1. layered LiCoO2, +1.5% uniaxial strain parallel to [0001]: GW (G0W0@PBE) calculated band gap 1.89 eV
2. W3Mo2 (Fmmm): r2SCAN calculated band gap 0.00 eV
3. anti-CdCl2-type Cs2O, at 4 GPa: RPBE calculated band gap 2.07 eV; vs measured: Cs2O (R-3m): band gap = 2.1 eV (n-type, approximate)
4. cubic Laves phase Au2Pb, +2% (001) biaxial strain, out-of-plane dimension fixed: PBE calculated band gap 0.00 eV; vs measured: unstrained Au2Pb (Fd-3m): band gap = 0 eV (a metal, no gap)
5. InScZnO4 (R3m), at 12 GPa: rev-vdW-DF2 calculated band gap 2.10 eV
6. NbCr2Si6 (C222), +2% biaxial strain in the (001) plane: PBE calculated band gap 0.00 eV
7. LaNiSi (I41md): r2SCAN calculated band gap 0.00 eV; vs measured: band gap = 0 eV (a metal, no gap)
8. Zr3Si3N8 (R-3m), on the lattice of Ge3Si3N8: PBEsol calculated band gap 0.57 eV
9. wurtzite AlN (P6_3mc), +0.5% uniaxial strain parallel to [0001]: HSE06@PBE calculated band gap 5.54 eV; vs measured: unstrained AlN (adamantine, P63mc): band gap = 6.2 eV (300 K)
10. defect chalcopyrite CdGa2Se4 (I-4), +1.5% (110) biaxial strain, out-of-plane dimension fixed: PBE+D3 calculated band gap 1.36 eV; vs measured: unstrained CdGa2Se4 (I-4): band gap = 2.47 eV (powder, 295 K, diffuse reflectance)
11. YScAlN3 (P3m1): B3LYP calculated band gap 1.88 eV
12. stannite Cu2HgSnSe4: HSE06 calculated band gap 0.32 eV; vs measured: band gap = 0.17 eV (stannite, 300 K, direct)
13. VMn3O8 (Pmmm), +1.5% biaxial strain parallel to (010): PBE (remark: doubtful) calculated band gap 0.00 eV
14. Fe2Co3 (I4/mmm): PBE calculated band gap 0.00 eV
15. HgZnS2 (P3m1), -0.8% uniaxial strain parallel to [0001]: PBEsol+U calculated band gap 0.28 eV
16. MgZnO2 (P-6m2), -0.75% biaxial strain parallel to (10-10): HSE06 calculated band gap 2.94 eV; vs measured: MgZnO2 (alloy, P63mc): band gap = 4.5 eV (film)
17. Ge9C (R3m): LDA calculated band gap 0.00 eV
18. CaH12O6Br2 (P321), +0.5% uniaxial strain along [0001]: HSE06@PBE calculated band gap 5.50 eV
19. AlTaO4 (I4_1md): HSE06@PBE calculated band gap 4.57 eV
20. spinel Ni2GeO4, FM spin arrangement: PBE0 calculated band gap 4.33 eV
21. Mn2NiAuAs2 (R3m): PBE calculated band gap 0.00 eV
22. Cd2SeSO8 (Pm): PBE calculated band gap 2.24 eV
23. Ga5AlP4As2 (Cm), -1.5% biaxial strain parallel to (100): HSE06@PBE calculated band gap 1.94 eV
24. tetragonal LaOCl (P4/nmm), +4.5% biaxial strain in the (100) plane: GW (G0W0@PBEsol) calculated band gap 7.23 eV
25. FeSb (Cmcm): PW91 calculated band gap 0.00 eV
26. CuTaCo2 (P4/mmm), using the TiTaCo2 cell parameters: revPBE calculated band gap 0.00 eV
27. rutile (TiO2): HSE06 calculated band gap 3.21 eV; vs measured: band gap = 3.05 eV (rutile)
28. MgZn2O3 (P3m1), -4.5% (10-10) biaxial strain, out-of-plane dimension fixed: HSE06@PBE calculated band gap 3.05 eV; vs measured: MgZn2O3 (alloy, P63mc): band gap = 3.99 eV (film, optical transmission)
29. VCd2Ge (P4/mmm): PBEsol calculated band gap 0.00 eV
30. MoO3, two-dimensional (2D) nanosheet: revPBE calculated band gap 1.93 eV
31. BaSrCl4 (P4/mmm): PBEsol calculated band gap 5.01 eV
32. PbSb (Fm-3m), using the PbBi cell parameters: MS2 calculated band gap 0.00 eV; vs measured: unstrained PbSb (phase not stated): band gap = 0 eV (a metal, no gap)